| crystal | symmetry | case | theory | remark | calculated electronic band gap [eV] | experiment |
|---|---|---|---|---|---|---|
| tetragonal Nd10OSe14 | I4_1/acd | - | vdW-DF3-opt2 | 4f levels left out | 1.4 | - |
| α-gallium trifluoride | - | on the r2SCAN structure | DD-r2SCANH with spin-orbit coupling | - | 11.5 | band gap = 9.8 eV |
| monoclinic tungstic oxide | P2_1/c | - | r2SCAN0 | - | 4.0 | band gap = 2.8 eV (n-type) |
| alpha-lithium metaborate | - | - | optB88-vdW | - | 5.7 | optical gap = 7.56 eV (vacuum-UV transmission cutoff) |
| antifluorite dimagnesium germanide | Fm-3m | on the r2SCAN structure | PBEsol with ACBN0's U's | with no U on a p shell | 0.0 | band gap = 0.57 eV (optical indirect gap) |
| tetragonal thallium monoselenide | - | - | revPBE+D3 | - | 0.0 | band gap = 0.74 eV |
| marcasite-type osmium diphosphide | Pnnm | - | HSE06, corrected for spin-orbit coupling | - | 1.4 | band gap = 1.2 eV (C18) |
| hexagonal bismuth telluride chloride | P6_3mc | - | HSE06+D3 | - | 1.7 | band gap = 0.77 eV (an absorption edge that doping may raise slightly, at 5 K, by infrared transmission, on thin flakes) |
| orthorhombic chromous chloride | Pnnm | - | r2SCAN0 | - | 4.9 | - |
| perovskite potassium trifluoronickelate | - | - | HSE06 | - | 6.2 | band gap = 6.2 eV (cubic perovskite, approximate value) |
| monoclinic BaSnS2 (barium tin sulfide) | P2_1/c | - | HSE06 | - | 2.2 | band gap = 2.4 eV (monoclinic) |
| chalcopyrite copper gallium ditelluride | - | - | r2SCAN+rVV10, corrected for spin-orbit coupling | - | 0.6 | band gap = 1.18 eV (chalcopyrite) |